YGaP2 in P3m1 | PBEsol (remark: doubtful) | static dielectric constant κ: 14.5
CdZn₅O₆ in Cm, (100)-plane biaxial strain: +2.4% | PBE | distance from Cd to its farthest first-shell neighbor: 2.233 Å | strain perpendicular to the (100) plane: -2.572 %
3R-MoSSe, at p = 4 GPa | PBE+D3(BJ) | lattice parameter a: 3.182 Å | c lattice constant: 17.66 Å | crystal density: 6.662 g/cm^3 | average distance from each atom to its closest neighbor: 2.429 Å | minimum first-shell distance around Se: 2.511 Å | distance from Se to its farthest first-shell neighbor: 2.511 Å
Si₂P₂O in Cmc2₁ | PBE | lowest zone-center optical phonon frequency (negative if imaginary): 101.6 1/cm | orientationally averaged electronic relative permittivity εr,∞: 7.376 | long-wavelength index of refraction (isotropic average): 2.716
cristobalite-type AlPO4 in I-4 | r2SCAN | cell volume per atom: 15.4 Å³ per atom [lab value: AlPO4 (P3121): volume = 12.89 Å³/atom (diffraction)]
Sb2Se3 in Pnma, -1.5% uniaxial strain along [001] | PBE+D3(BJ) | theoretical bandgap energy: 0.72 eV [lab value: unstrained Sb2Se3 (orthorhombic, Pnma): band gap = 1.2 eV]
SnSiO₄ in C2, at p = 4.5 GPa | PBE | distance from Si to its farthest first-shell neighbor: 1.641 Å | ΔV/V: -17.45 %
Pd₅B in I4/mmm, +2.4% strain applied along the [110] axis | WC | electronic DOS in a window of about ±0.2 eV centered on the Fermi energy: 0.701 states/eV per atom
GaSBr in Pmmn, -1.2% strain applied along the [010] axis | LDA | energy relative to the unstrained structure: 0.683 meV/atom | tension-positive uniaxial stress: -0.856 GPa
Cr₄Ir₂O₉F₂ in C2/m | PBE+U | cell volume per atom: 12.2 Å³ per atom
EuCo₂Al₉ in P6/mmm, at p = 5 GPa | PBEsol (remark: doubtful) | electronic DOS in a window of about ±0.4 eV centered on the Fermi energy: 0.451 states/eV per atom | spin polarization near the Fermi level: 53.67 %
Co₂AgCu₂ in C2/m, +1% strain applied along the [001] axis | PBEsol | electronic DOS in a window of about ±0.2 eV centered on the Fermi energy: 0.942 states/eV per atom | spin polarization near the Fermi level: -66.39 % | largest local spin magnetic moment μ_spin: 1.627 μB | energy relative to the unstrained structure: 0.144 meV/atom | tension-positive uniaxial stress: 0.598 GPa
lithium cesium tungstate in F4̄3m | r2SCAN | lowest zone-center optical phonon frequency (negative if imaginary): -73.35 1/cm
PtCuAl in P3m1 | PBEsol | crystal density: 11.43 g/cm^3 | average distance from each atom to its closest neighbor: 2.546 Å | lattice parameter a: 2.804 Å | c lattice constant: 6.095 Å | average nearest-neighbor distance at the 12-coordinate Pt site: 2.718 Å
Mo₂SSe₃, 2D form, uniaxial strain of +1% parallel to the shortest primitive vector | RPBE (remark: doubtful) | IP: 5.23 eV
HfSn₃S₈ in R3̄m, -0.5% strain applied along the [11̄00] axis | HSE06@PBE (remark: doubtful: the k-points may have missed a band edge, or a crossing of bands) | theoretical bandgap energy: 1.53 eV
CoPtNi in Imm2, -0.75% strain applied along the [100] axis | PBEsol | electronic DOS in a window of about ±0.2 eV centered on the Fermi energy: 0.945 states/eV per atom | average electron speed at the Fermi level: 3.257 10⁵ m/s | spin polarization near the Fermi level: -59.67 % | largest local spin magnetic moment μ_spin: 1.820 μB | energy relative to the unstrained structure: 0.804 meV/atom | tension-positive uniaxial stress: -2.799 GPa
In3Ga4AlAs8 in Pm, -2% biaxial strain in the (001) plane | PET-OMat-S (machine-learned potential) | cell volume per atom: 25.2 Å³ per atom
PtPdCo₂Ge₄ in Pm | PET-OMat-S (machine-learned potential) (remark: without LO-TO splitting) | maximum zone-center phonon frequency (no LO-TO splitting): 276 1/cm
rock-salt ZnO in Fm-3m, +4.5% biaxial strain in the (001) plane, other dimensions held | HSE06@PBE | theoretical bandgap energy: 1.89 eV [lab value: unstrained ZnO (phase not stated): band gap = 3.37 eV (bulk literature value)]
MnZn₃ in Pm3̄m | MACE-MPA-0 (machine-learned potential) | cell volume per atom: 14.1 Å³ per atom
LaOF in F-43m | r2SCAN+rVV10 | Hill shear modulus: 54.84 GPa | Hill Young's modulus EH: 144.6 GPa | energy difference ΔE with respect to the R3̄m phase: 45.46 meV/atom | Poisson's ratio (Voigt–Reuss–Hill average): 0.318 | longitudinal sound speed in the polycrystalline material: 5.774 km/s
bcc elemental iron in Im3̄m | r2SCAN | second-order elastic constant C12: 152.2 GPa | second-order elastic constant C44: 94.29 GPa | largest local spin magnetic moment μ_spin: 2.675 μB | Poisson's ratio (Voigt–Reuss–Hill average): 0.339 | longitudinal sound speed in the polycrystalline material: 5.720 km/s | isotropic aggregate VS: 2.823 km/s [lab value: C12 = 136 GPa (bcc, single crystal, 298 K), C44 = 116 GPa (α, 298 K), ordered moment = 2.22 μB (bcc, for Fe, polarised neutron diffraction), Poisson's ratio = 0.291 (isotropic-solid value), longitudinal speed of sound = 5920 m/s (acoustic wave velocities), transverse speed of sound = 3230 m/s (from measured elastic properties)]
Pb₂CdFeO₄ in Pmmm | r2SCAN | electronic DOS in a window of about ±0.2 eV centered on the Fermi energy: 0.173 states/eV per atom | spin polarization near the Fermi level: -8.01 % | largest local spin magnetic moment μ_spin: 3.327 μB
Ga₄Al₄N₇P in Cm, (010)-plane biaxial strain: -1.2% | MACE-MPA-0+D3(BJ) (machine-learned potential) | energy relative to the unstrained structure: 3.258 meV/atom | average in-plane stress (σxx + σyy)/2 (tensile > 0): -3.654 GPa
rock-salt zinc telluride in Fm3̄m | PBE | bulk modulus K: 54 GPa [lab value: ZnTe (cubic ZnS type, F-43m): bulk modulus = 51 GPa (mean cation polyhedral modulus, equals crystal's by symmetry)]
B2 NiTi | PBEsol | electronic DOS in a window of about ±0.2 eV centered on the Fermi energy: 1.371 states/eV per atom | average electron speed at the Fermi level: 3.454 10⁵ m/s
Ga2AlInO6 in Cm | SevenNet-l3i5 (machine-learned potential) | E_form: -2.04 eV atom⁻¹
AuFeV₂O₇ in C2, (001)-plane biaxial strain: +1.5% | PET-OMat-S (machine-learned potential) | cell volume per atom: 13.8 Å³ per atom
monoclinic tungsten diphosphide, +1% strain applied along the [001] axis | PBEsol | distance from P to its farthest first-shell neighbor: 2.787 Å | avg. transverse strain εT: -0.295 %
Fe7Ni in C2/m | PBEsol | net spin moment: 2.25 μ_B/atom
elemental selenium in C2/m, at p = 6 GPa | r2SCAN | distance from Se to its farthest first-shell neighbor: 2.987 Å | ΔV/V: -8.379 %